DFT results

Ta5VN6 (P-6), +0.5% axial strain in the [1-100] direction
functional: PET-MAD-S 1.6 (machine-learned potential)
volume per atom: 11.2 Å3/atom

LuO2 (P4/nmm)
functional: r²SCAN
volume per atom: 10.7 Å3/atom

Ga4Te3Se (P-3m1), P-3m1 order with 17% unlike pairs
functional: r2SCAN+D3(BJ)
volume per atom: 29.0 Å3/atom

L12 lanthanum tristannide (Pm-3m)
functional: TPSS
volume per atom: 27.2 Å3/atom
experimental value: volume = 27.17 Å³/atom (diffraction)